Calculated properties

Within GGA-PBE, GdNbN2S (Cmcm) is found to have a theoretical VBM–CBM gap of 0.00 eV.

LaRhSn (P-62m) was studied in r²SCAN, where its theoretical VBM–CBM gap equals 0.00 eV. When LaRhSn (P-62m) is measured, the band gap is 0 eV (a metal, no gap).

LuIr4B4 (P4_2/nmc) was studied in r²SCAN, where its theoretical VBM–CBM gap equals 0.00 eV.

Within HSE, Na2SiAs2 (Ibam) is found to have a theoretical VBM–CBM gap of 1.29 eV.

BeHBO3 (Cc) was studied in HSE, where its theoretical VBM–CBM gap equals 8.57 eV.

CsCdAsS3 (Ama2) was studied in HSE, where its theoretical VBM–CBM gap equals 3.33 eV.

lithium magnesium borate (P-1) was studied in HSE, where its theoretical VBM–CBM gap equals 6.62 eV.

Ne2MoS2 (P-3m1) was studied in HSE, where its theoretical VBM–CBM gap equals 1.75 eV.